First-principles data

HSE06+TS (on r2SCAN+D4's structures) gives Li4OI2 (space group I4/mmm) (scheme: MBD-FI, parts: layers) (remark: unreliable with an alkali metal) a HSE06+TS exfoliation energy of 66.2 meV Å⁻². DFT (r2SCAN) gives CaMnFeGe2 (space group P4/nmm) a mean energy for a set of vacant lattice sites of 1.60 eV. DFT (r2SCAN) predicts that DyPd2Si2 (space group I4/mmm) has a shear modulus of 59 GPa and a modulus of elasticity in tension of 157 GPa. DFT (r2SCAN) gives SrMgF4 (space group P21) a net spin moment of 0.0 μB per atom. r2SCAN+rVV10 gives HfTeSe (space group P3m1) a bulk modulus B of 31 GPa. DFT (r2SCAN) predicts that PdZn7Ge8As12P4 (space group P1) has a net spin moment of 0.0 μB per atom. hybrid DFT (HSE06) gives ThB4O8 (space group C2/c) a hole Fermi surface complexity factor (HSE06) of 2.1, a HSE06 hole effective mass along the lightest direction of 1.59 m_0, a largest eigenvalue of the HSE06 hole effective mass tensor of 12.27 m_0, a min[E_VB1(k) − E_VB2(k)] for the top two valence bands near the VBM (HSE06) of 0.03 eV, an assured valence-band Fermi surface complexity factor N_v*K* from HSE06 of 2.1 and an assured hole density-of-states effective mass (HSE06) of 4.23 m_0. r2SCAN+rVV10 predicts that a (110)-oriented antiperovskite Sc3InC surface has a work function φ of 2.5 eV. DFT (r2SCAN) gives a (041)-oriented Ti2Zn2Al surface (space group Cmmm) a work function φ of 4.1 eV. As measured, BaRuO3 (3C cubic perovskite, Pm-3m) has a saturation moment per atom of 0.16 μB. DFT (r2SCAN) gives 9R-BaRuO3 (space group R-3m) (remark: the magnetic order is undecided) a largest local moment of 0.87 μB, a magnetisation μ_0M of 0.11 T and a magnitude of the spin polarization at the Fermi level of 93 %. DFT (r2SCAN) predicts that Ti2SnN (space group P6_3/mmc) has a cell volume per atom of 14 Å^3/atom. DFT (r2SCAN) gives a (112)-oriented Pd8Ga2Te surface (space group P4/mmm) a specific surface energy of 1.3 J m-2. DFT (r2SCAN) gives Y4MgGa12 (space group Im-3m) a density ρ of 6.12 g/cm³, an energy above the lowest-energy combination of other phases of 46 meV per atom, a cohesive energy of 3.61 eV atom⁻¹ and an electronic density of states at the Fermi level N(E_F) of 0.43 per eV per atom. RPBE gives the (110) surface of CeRhCd2 (space group Cmcm) an E_ad of N using RPBE of -1.05 eV. Experiment gives CaGe4O9 (hexagonal) a density of 4.61 g/cm³. hybrid DFT (HSE06) predicts that CaGe4O9 (space group C2) has a theoretical E_g^dir of 5.18 eV, a bandgap calculated with spin–orbit coupling (SOC) of 5.18 eV, a density ρ of 4.63 g/cm³ and an energy above the lowest-energy combination of other phases of 23 meV per atom. the study of a defect (r2SCAN+rVV10, against HSE06's band edges, with one trapped carrier's self-interaction removed) predicts that an Ag atom occupying a Zn lattice site (AgZn) in CdZn2Se3 (space group Cc) has a defect formation energy for a midgap Fermi level, minimized over the allowed atomic chemical potentials of 0.44 eV. HSE06 with spin-orbit coupling where it matters, averaged at 300 K, over all directions gives chalcopyrite AgGaSe2 an average hole effective mass (HSE06) of 0.58 m_0. DFT (r2SCAN) predicts that a (01-12)-oriented Ta8Sn surface (space group R-3) has a specific surface energy of 2.5 J m-2. a fit to the RPA's screening (on r2SCAN's bands) predicts that chalcopyrite LiAlTe2 has an inverse screening length of 1.11 Å⁻¹. DFT (r2SCAN) gives the (111) surface of Sc2Ni3P4 (space group Cmce) (no spin) a specific surface energy of 0.9 J m-2. evGW0 predicts that cristobalite-type BAsO4 (space group I-4) has a theoretical band gap of 8.7 eV. DFT (r2SCAN) gives LiIrSn2 (space group Fm-3m) a ΔH_f of -0.3 eV atom⁻¹. r2SCAN+rVV10 predicts that the (201) surface of Ge3Se4 (space group C2/m) has a work function φ of 5.0 eV. DFT (r2SCAN) predicts that Li5BrCl4 (space group R-3m) has a net spin moment of 0.0 μB per atom. r2SCAN+rVV10 gives LaAgTiO4 (space group P4/nmm) a ΔH_f of -2.9 eV atom⁻¹. In the lab, TaNi2 (I4/mmm) shows a volume of 13.11 Å³/atom (diffraction). DFT (r2SCAN) gives MoSi2-type TaNi2 a cell volume per atom of 13 Å^3/atom. r2SCAN, against HSE06's band edges gives N on O's site in X2-Y2SiO5 (space group C2/c) an E_C − E_D of 4.83 eV, a min(E_T − E_V, E_C − E_T) for the deepest defect level of 2.62 eV, an acceptor ionization energy of 2.62 eV, a classical barrier for nonradiative carrier capture of 1.29 eV and a peak position of the acceptor luminescence band of 2.59 eV. DFT (r2SCAN) gives Ca48AlGe7O64 (space group Fm-3m) a ΔH_f of -3.0 eV atom⁻¹. DFT (r2SCAN) gives a (110)-oriented cubic antiperovskite Ca3SnO surface (remark: on (110), N next to Ca, H to Ca and O) a r2SCAN activation energy for dissociation of adsorbed NH3 of 0.44 eV and a r2SCAN TS energy for NH3 dissociation relative to the gas-phase molecule and clean surface of -0.358 eV. the study of a defect (r2SCAN, against HSE06's band edges) predicts that H at an interstitial site (H_i) in Zn(N3)2 (space group C2) has a defect formation energy for a midgap Fermi level, minimized over the allowed atomic chemical potentials of 1.62 eV. hybrid DFT (HSE06) gives LiGe2N3 (space group Imm2) a cell volume per atom of 11 Å^3/atom. DFT (r2SCAN) gives CuNb4Te2Se6 (space group C2/m) a density ρ of 6.51 g/cm³, an energy above the lowest-energy combination of other phases of 48 meV per atom, a cohesive energy of 4.60 eV atom⁻¹ and an electronic density of states at the Fermi level N(E_F) of 0.42 per eV per atom.